1. Mn4AgC2As (space group P-6m2): BEEF-vdW volume 11.9 Å³ per atom
2. Al6Si5 (space group R-3c), +2% uniaxial strain along [0001]: GGA-PBEsol volume 19.2 Å³ per atom
3. Rh2O3(II)-type Fe2O3, -1.5% biaxial strain in the (100) plane: SevenNet-0 (machine-learned potential) volume 10.1 Å³ per atom [measured: unstrained Fe2O3 (R-3c): volume = 10.04 Å³/atom (diffraction)]
4. SnPbCd2Br4I4 (space group P-1), +1.5% biaxial strain in the (100) plane: rVV10 volume 36.6 Å³ per atom
5. Mo3Ge (space group P6_3/mmc): MACE-MPA-0 (machine-learned potential) volume 14.9 Å³ per atom
6. Ca2CdZnSe4 (space group Fmm2): BEEF-vdW volume 31.6 Å³ per atom
7. C6H12N2PdS4 (space group P-1), at 4.5 GPa: r²SCAN+D3(BJ) volume 9.1 Å³ per atom
8. Nb2Pt2Se5Te3 (space group P3m1): r²SCAN+rVV10 volume 24.0 Å³ per atom